{"formula": "ordered Sn₀.₂₅Si₁.₂₅Ge₀.₅C", "sg": "P3m1, no. 156", "case": "-1.5% uniaxial strain along [1-100], other dimensions held", "xc": "GFN1-xTB (tight binding)", "electronic density of states near the Fermi level (within about 0.4 eV) [states/eV per atom]": 0.153}
{"formula": "TiZr₂TaSi₄", "sg": "Pmm2, no. 25", "case": "+2.4% uniaxial strain along [010], other dimensions held", "xc": "GGA-PBE", "electronic density of states near the Fermi level (within about 0.2 eV) [states/eV per atom]": 0.548, "strain energy per atom [meV atom⁻¹]": 6.812, "uniaxial stress σ (positive in tension) [GPa]": 5.348}
{"formula": "CsCoCl₃", "sg": "P6₃/mmc, no. 194", "case": "no spin", "xc": "AM05", "electronic density of states near the Fermi level (within about 0.2 eV) [states/eV per atom]": 1.284}
{"formula": "KLaTe₂", "sg": "R3̄m, no. 166", "xc": "DFT-LDA", "formation energy from the elements [eV/atom]": -1.5}
{"formula": "InSbSe₃", "sg": "Immm, no. 71", "xc": "GGA-PBEsol", "remark": "doubtful: it includes the strain energy of another functional's geometry", "formation energy from the elements [eV/atom]": -0.2}
{"formula": "SbFeO2F2", "sg": "C2/c", "xc": "DFT-LDA", "remark": "doubtful: the k-points may have missed a band edge, or a crossing of bands", "hole effective mass mh* harmonically averaged over directions [m0]": 1.424}
{"formula": "SiGa", "sg": "I4̄m2, no. 119", "xc": "SCAN", "electronic density of states near the Fermi level (within about 0.2 eV) [states/eV per atom]": 0.406, "average electron speed at the Fermi level [10⁵ m/s]": 12.15}
{"formula": "Ba₂LaCu₂NbO₈", "sg": "P4/mmm, no. 123", "xc": "MACE-MPA-0 (machine-learned potential)", "min. optical phonon freq. at Γ (imag. as negative) [1/cm]": 35.47}
{"formula": "ordered In₀.₅Ga₀.₅S₀.₅Se₀.₅", "sg": "P6̄m2, no. 187", "case": "+0.75% biaxial strain in the (0001) plane", "xc": "r2SCAN+D4", "volume [Å3/atom]": 26}
{"formula": "TaWO4", "sg": "Pmn21", "xc": "r²SCAN", "electronic density of states near the Fermi level (within about 0.4 eV) [states/eV per atom]": 0.336}
{"formula": "InAlO₃", "sg": "R3c, no. 161", "case": "-2% biaxial strain in the (0001) plane", "xc": "r2SCAN+D4", "theoretical smallest direct gap [eV]": 3.060}
{"formula": "W₅Te₈", "sg": "P3̄m1, no. 164", "xc": "PET-OMat-S (machine-learned potential)", "bulk modulus [GPa]": 67}
{"formula": "marcasite-type RuP₂", "xc": "GGA-PBE", "min. optical phonon freq. at Γ (imag. as negative) [1/cm]": 188.5}
{"formula": "wurtzite InP", "sg": "P6₃mc, no. 186", "case": "+2% biaxial strain in the (0001) plane", "xc": "PET-OMAD-S+D3(BJ) (machine-learned potential)", "strain energy per atom [meV atom⁻¹]": 8.188, "average in-plane stress (σxx + σyy)/2 (tensile > 0) [GPa]": 2.615}
{"formula": "rock-salt TiC", "sg": "Fm-3m", "xc": "GGA-PBEsol", "mass density [g/cc]": 5.028, "mean NN distance [Å]": 2.146, "unit-cell parameter a [Å]": 4.293, "mean C-site bond distance (CN = 6) [Å]": 2.146, "experiment": "density = 4.938 g/cm³ (NaCl type, theoretical (from lattice)), a = 4.326 Å (polycrystal, X-ray diffraction)"}
{"formula": "Mg₂BiSbN₄", "sg": "I4̄m2, no. 119", "xc": "PET-OMat-S (machine-learned potential)", "volume [Å3/atom]": 13}